| Formula | Symmetry | Case | Method | Cell volume per atom [A^3/atom] | observed |
|---|---|---|---|---|---|
| NaPb₄S₅ | I4/m | - | GGA-PBEsol | 24 | - |
| SiTeO₄ | Pnma | - | HSE | 15 | - |
| Zr₂SiPS₂ | P-4m2 | - | r²SCAN+rVV10 | 17 | - |
| V₄WO₁₃ | Pm | - | r²SCAN | 13 | - |
| Na₆MgCH₄I₈ | Imm2 | - | r²SCAN | 29 | - |
| Li₄CeSn₂ | R-3m | - | r²SCAN+rVV10 | 22 | - |
| CsB₂C₄ | Amm2 | - | r²SCAN | 15 | - |
| Hg2SnCl6 | C2/m | - | r²SCAN+rVV10 | 29 | - |
| Rb₂NaZn₃P₃ | P-62m | - | rev-vdW-DF2 | 25 | - |
| CaAl₂Se₄ | Cccm | - | r²SCAN | 25 | - |
| Th₂Tl | I4/mcm | - | r²SCAN | 31 | - |
| anti-Ruddlesden-Popper Ba4Sb2O | I4/mmm | - | r²SCAN | 37 | volume 33.55 Å³/atom (diffraction) |
| BaIn₄P | Cmmm | - | r²SCAN | 29 | - |
| Cs₃Tl(TeO₃)₂ | P3m1 | - | HSE | 26 | - |
| scheelite-type PbThV₂O₈ | I-4 | - | r²SCAN | 13 | - |
| RbCuSe | Cmcm | - | r²SCAN+rVV10 | 29 | - |
| double perovskite Cs₂NaLuBr₆ | - | - | r²SCAN | 36 | - |
| BaCu2Se2 | Pnma | - | r²SCAN+rVV10 | 21 | volume 21.78 Å³/atom (diffraction) |
| TiH₂ | P6₃/mmc | spin-unpolarized | r²SCAN | 7 | TiH2 (Fm-3m): volume 7.42 Å³/atom (diffraction) |
| Cs₂SrCdBr₆ | R-3m | - | r²SCAN+rVV10 | 37 | - |
| Ni₃GaAl₃Si₂ | I-4m2 | - | GGA-PBE | 14 | - |
| KGe₅As₅P₂ | P2₁/c | - | r²SCAN+rVV10 | 26 | - |
| CaTl₅PbH | P4/nmm | - | r²SCAN+rVV10 | 26 | - |
| CaC6 | P6/mmm | - | r²SCAN | 10 | - |
| HfMoSb | I4/mmm | - | r²SCAN | 21 | - |
| PbWO4 | I41/amd | - | r²SCAN+rVV10 | 17 | PbWO4 (I41/a): volume 14.99 Å³/atom (290 K, diffraction) |
| TiTc₂Al | Fm-3m | - | r²SCAN | 14 | - |
| ordered Mg₀.₅Zn₀.₅SiAs₂ | I-4 | - | r²SCAN | 22 | - |
| Hg₃TiMoO₂F₈ | P2₁ | - | r²SCAN | 17 | - |
| MgCuSn | F-43m | - | r²SCAN | 21 | volume 20.09 Å³/atom (diffraction) |
| NaTlAl₂Te₄ | I422 | - | r²SCAN+rVV10 | 30 | - |
| Sr₂Zn₂As₃ | C2/m | - | r²SCAN | 24 | volume 23.86 Å³/atom (173 K, diffraction) |